First-principles data

At the PBE level, Fe2Pd3Pt3 (space group P4mm) (constrained to the Fe2Pt3Ni3 lattice) shows a magnetic moment per atom of 0.99 μ_B/atom.
At the PW91 level, MoSb2W (space group P-3m1) shows a magnetic moment per atom of 0.00 μ_B/atom.
When FeCu (alloy, Fm-3m) is measured, the saturation moment per atom is 1.162 μB (0 K, saturation magnetization). At the WC level, FeCu (space group R-3m) shows a magnetic moment per atom of 1.22 μ_B/atom.
At the r2SCAN level, Sr2BiVO6 (space group I4mm) shows a magnetic moment per atom of 0.00 μ_B/atom.
According to PBEsol+U, CoNi2O6W (space group R3) has a magnetic moment per atom of 0.30 μ_B/atom.
According to rev-vdW-DF2, VPtS4 (space group P-3m1) has a magnetic moment per atom of 0.18 μ_B/atom.
Experiment gives RbFeF3 (phase not stated) a saturation moment per atom of 0.103 μB (1.46 K, weak spontaneous moment). At the PBE level, RbFeF3 (space group Pm-3m) (remark: not the ground state) shows a magnetic moment per atom of 0.00 μ_B/atom.
According to PBE, Ti2MnFe (space group P4/mmm) (+0.75% biaxial strain in the (001) plane) has a magnetic moment per atom of 0.14 μ_B/atom.
At the r2SCAN level, CoFe2Rh (space group P4/mmm) (+3.38% shear deformation between [100] and [001]) shows a magnetic moment per atom of 2.32 μ_B/atom.
At the PBE level, O3PbRu (space group R3m) (remark: not the ground state) shows a magnetic moment per atom of 0.36 μ_B/atom.
According to r2SCAN+D3(BJ), rock salt gadolinium monophosphide has a magnetic moment per atom of 3.50 μ_B/atom.
In experiments on Ni (Fm-3m), the saturation moment per atom is 0.6 μB (bulk value). According to LDA (VWN), Ni (space group Fm-3m) has a magnetic moment per atom of 0.58 μ_B/atom.
According to PBEsol, Co4Ni5V (space group P4/mmm) has a magnetic moment per atom of 0.80 μ_B/atom.
At the r2SCAN level, K4FeNi3F12 (space group Cmmm) shows a magnetic moment per atom of 0.10 μ_B/atom.
According to revTPSS, Mn2NCl (space group P3m1) (spins alternating (11-20) planes) has a magnetic moment per atom of 0.00 μ_B/atom.
According to RPBE, FeNi2Pt (space group Pmma) (ε_[100] = -1.2%, uniaxial) has a magnetic moment per atom of 1.20 μ_B/atom.
At the PBE level, As4BaFe4Rb (space group Cmmm) (spins antiparallel between neighbouring (001) planes) shows a magnetic moment per atom of 0.00 μ_B/atom.
According to BLYP, CSTl2V (space group P-6m2) has a magnetic moment per atom of 0.21 μ_B/atom.
According to r2SCAN, Mn2AuAl (space group Pmmm) (-1.5% biaxial strain in the (001) plane) has a magnetic moment per atom of 1.74 μ_B/atom.
At the r2SCAN level, InMnO3 (space group Pnma) shows a magnetic moment per atom of 0.80 μ_B/atom.
According to PBE, AuCs4Ni6Pb2 (space group R-3m) has a magnetic moment per atom of 0.29 μ_B/atom.
At the PBE level, CoMnNi6 (space group P4/mmm) (ε_[001] = +3%, uniaxial) shows a magnetic moment per atom of 1.12 μ_B/atom.
According to WC, CoMn2Ni (space group Pmmm) ((100) plane strained biaxially by +1.5%) has a magnetic moment per atom of 0.19 μ_B/atom.
According to PBEsol, Co2Hf (space group Fd-3m) (remark: doubtful) has a magnetic moment per atom of 0.09 μ_B/atom.